Formula	Space group	System	Theory	Remark	Result	lab value
cubic potassium hexabromoplatinate	Fm-3m	-	HSE06 hybrid DFT	-	computed band gap 2.0 eV	-
CsLa$_{2}$I$_{5}$	I4/mcm	compare: mixture	RPBE	-	volume in RPBE 47.39 Å³ per atom; formation energy in RPBE -1.378 eV per atom	-
platinum dioxide	R-3m	compare: structure	LDA against the same structure	-	energy in LDA above the lower structure in its try's report 84 meV per atom	-
sodium fluoroborate	I-4	-	r2SCAN meta-GGA	-	volume 21 Å³/atom	NaBF4 (Cmcm): volume 12.11 Å³/atom (diffraction)
K$_{2}$HfCd$_{3}$As$_{4}$	C222	-	r²SCAN+rVV10	-	net magnetic moment 0.0 μB/atom	-
defect chalcopyrite HgIn$_{2}$Te$_{4}$	-	-	HSEsol	-	computed band gap 1.3 eV	band gap 0.86 eV (defect chalcopyrite, 298 K, structure assignment uncertain)
CsNbS2	P63/mmc	-	HSE06+D3	-	computed least direct gap 1.57 eV; density 5.72 g/cm³; energy above competing phases 59 meV/atom	-
W$_{2}$OsB$_{2}$	Immm	-	r2SCAN meta-GGA	-	net magnetic moment 0.0 μB/atom	-
Sc$_{2}$PtB	R-3m	-	r2SCAN meta-GGA	-	density 7.16 g/cm³; cohesive energy 5.44 eV/atom; states at Fermi level 0.58 per eV per atom	-
La$_{2}$CuTcO$_{6}$	P2$_{1}$/c	-	r²SCAN+rVV10	-	density 7.13 g/cm³; cohesive energy 6.27 eV/atom	-
Y$_{2}$NbBe$_{4}$S	R-3m	-	r2SCAN meta-GGA	-	formation energy -0.7 eV/atom	-
K$_{5}$CuAs$_{2}$	P6$_{3}$/mmc	-	r²SCAN+rVV10	-	energy given off on taking up O2 6.97 eV per molecule; mass that the first step takes up as O2 11.7 %	-
MnCr$_{2}$V$_{3}$O$_{6}$(OH)$_{6}$	P1	-	r²SCAN+U+rVV10	the magnetic order is undecided	net magnetic moment 0.1 μB/atom	-
germane	I-43m	-	r²SCAN+D4	-	formation energy 0.1 eV/atom	-
TiMn$_{2}$Co$_{4}$Si	P4/mmm	-	r2SCAN meta-GGA	-	largest atomic moment 3.25 μB; magnetisation 1.25 T; size of the spin polarisation at Fermi level 90 %; lead of parallel spins over the best other order 228 meV per magnetic atom	-
CoVO(AsO4)	C2/c	-	HSE06 hybrid DFT	-	volume 12 Å³/atom	-